DFT results

Q: What does LDA give for Al6PAs3Sb2 [#25] (+1.2% axial strain in the [010] direction)?
A: The longest Al–neighbour distance in the first coordination sphere is 2.613 angstrom and the ⟨ε⊥⟩ is -0.329 %.

Q: What does r²SCAN give for yttrium zirconate pyrochlore (-2.4% biaxial strain parallel to (001)) (remark: doubtful)?
A: The directionally averaged hole effective mass (harmonic mean) is 0.845 m_e.

Task: estimate the AM05 result for BaSr2Zr3O9 [#164].
Answer: formation energy from the elements -3.5 eV per atom

Q: What does SevenNet-0+D3(BJ) (machine-learned potential) give for GaAl2P3 [#156] (remark: without LO-TO splitting)?
A: The highest optical phonon frequency at Γ is 414 cm⁻¹.

Q: What does Stillinger-Weber (force field) give for zinc-blende CdS [F-43m] (-0.5% biaxial strain in the (001) plane)?
A: The strain energy is 0.468 meV/atom and the ⟨σ∥⟩ (tension positive) is -0.608 GPa.

Task: estimate the SevenNet-0 (machine-learned potential) result for Heusler Ni2MnSn [Fm-3m].
Answer: V/N 14 Å³/atom
In experiments on it, the volume is 13.85 Å³/atom (diffraction).

Q: What does GGA-PBEsol give for CdScGaC2 [#115] (remark: without LO-TO splitting)?
A: The highest optical phonon frequency at Γ is 465 cm⁻¹.

Q: What does PBE0@PBE give for In3GaP4 [P-43m] (-1% uniaxial strain along [111])?
A: The calculated minimum direct band gap is 2.287 eV.
As measured, In0.75Ga0.25P (P63mc) has a band gap of 1.6 eV (nanostructure, 10 K, photoluminescence assigned to band-to-band emission).

Task: estimate the PBE0@PBE result for WMoS3Se [#156] (+2% equibiaxial strain in (0001), other strain components zero).
Answer: calculated energy band gap 1.7 eV

Q: What does GGA-PBEsol give for Sr2ZrSnO6 [#87] (+1.6% axial strain in the [001] direction)?
A: The ⟨ε⊥⟩ is -0.451 %.

Task: estimate the PBE+D3(BJ) result for SnCuPF [#123].
Answer: V/N 17 Å³/atom

Task: estimate the PET-OMat-S (machine-learned potential) result for Ba2Ge2Se3Te3 [#8].
Answer: formation energy from the elements -0.7 eV per atom

Task: estimate the GFN1-xTB (tight binding) result for Ge3Si5 [#8] (+1.5% axial strain in the [100] direction) (remark: without LO-TO splitting).
Answer: highest optical phonon frequency at Γ 438 cm⁻¹

Task: estimate the GGA-PBEsol result for Sr2RuNbO6 [#127].
Answer: crystallographic density Dx 6.226 g cm⁻³, mean distance to the closest neighbouring atom 2.084 angstrom, cell parameter a 5.597 angstrom and c lattice constant 7.921 angstrom

Q: What does PET-OMat-S (machine-learned potential) give for Mn7Co [#229]?
A: The lowest optical phonon frequency at Γ (imaginary shown as negative) is 14.26 cm⁻¹.

Task: estimate the LDA result for a free-standing 2D crystal of IrAsI (biaxial in-plane strain ε = -3%) (remark: doubtful).
Answer: workfunction 4.7 eV

Q: What does GGA-PBEsol give for BaSrHf2O6 [#123]?
A: The CBM effective mass is 0.46 m_e.

Q: What does r²SCAN give for PtPdSi2 [Pmc21] (+2.4% biaxial strain in the (010) plane)?
A: The longest Si–neighbour distance in the first coordination sphere is 2.898 angstrom and the (010) out-of-plane strain is -2.242 %.

Q: What does GGA-PBEsol give for rock-salt germanium(II) selenide [#225] (at a pressure of 6 GPa)?
A: The cell parameter a is 5.418 angstrom, the crystallographic density Dx is 6.332 g cm⁻³, the mean distance to the closest neighbouring atom is 2.709 angstrom, the shortest bond length from Se to its first coordination sphere is 2.709 angstrom, the longest Se–neighbour distance in the first coordination sphere is 2.709 angstrom and the volume change is -7.192 %.
Measurements on GeSe (high-temperature cubic B1, Fm-3m) at ambient pressure find a = 5.73 Å. Measurements on GeSe (orthorhombic, Pnma) at ambient pressure find a density of 5.56 g/cm³.

Q: What does SevenNet-0 (machine-learned potential) give for MnGeN2 [P3m1] (+1% biaxial strain in the (0001) plane) (remark: not the ground state)?
A: The strain energy is 1.011 meV/atom and the ⟨σ∥⟩ (tension positive) is 1.350 GPa.

Task: estimate the GGA-PBE result for Pr2Cr15Pb2C3 [#166].
Answer: V/N 14 Å³/atom

Q: What does GFN1-xTB (tight binding) give for B6N5P [Cm]?
A: The CBM effective mass is 1.51 m_e.

Task: estimate the GGA-PBEsol result for Pb3ZnS2Se2 [#8].
Answer: formation energy from the elements -0.4 eV per atom

Q: What does r²SCAN give for face-centered cubic palladium?
A: The V/N is 15 Å³/atom.
As measured, it has a volume of 14.75 Å³/atom (diffraction).

Q: What does PET-OMat-S (machine-learned potential) give for Au4AgPdSn6 [#156]?
A: The formation energy from the elements is -0.2 eV per atom.

Task: estimate the GGA-PBEsol result for ScGaP2 [#166].
Answer: density of states N(E) averaged over approximately EF ± 0.2 eV 0.302 states/eV per atom and ⟨vF⟩ 5.119 10⁵ m/s

Task: estimate the GGA-PBEsol result for wurtzite indium mononitride (+1% biaxial strain parallel to (11-20)) (remark: without LO-TO splitting).
Answer: highest optical phonon frequency at Γ 552 cm⁻¹
In experiments on InN (F-43m), the highest zone-centre phonon is 457 cm⁻¹ (film, Raman scattering).

Task: estimate the MACE-MPA-0 (machine-learned potential) result for W8CoNiSi2 [P422].
Answer: polycrystalline shear modulus in the Voigt-Reuss-Hill approximation 120.7 GPa, Young's modulus E in the Hill approximation 321.5 GPa, elastic stiffness coefficient c11 470.3 GPa, elastic stiffness coefficient c12 286.1 GPa, elastic stiffness coefficient c13 230.0 GPa and elastic stiffness coefficient c33 443.9 GPa

Task: estimate the GGA-PBE result for Ga3AlN4 [#6] (-1% biaxial strain parallel to (001)).
Answer: longest Al–neighbour distance in the first coordination sphere 1.908 angstrom and (001) out-of-plane strain 0.607 %

Task: estimate the PBE+D3(BJ) result for Al4S3Se3 [#10].
Answer: mean distance d_avg of the 6 nearest atoms from the Al site 2.524 angstrom

Task: estimate the GGA-PBE result for antiperovskite Fe3RhN (-0.5% biaxial strain parallel to (001)).
Answer: V/N 11 Å³/atom

Q: What does optB88-vdW give for ZrSSe [P-6m2] (remark: doubtful)?
A: The density of states N(E) averaged over approximately EF ± 0.2 eV is 0.192 states/eV per atom.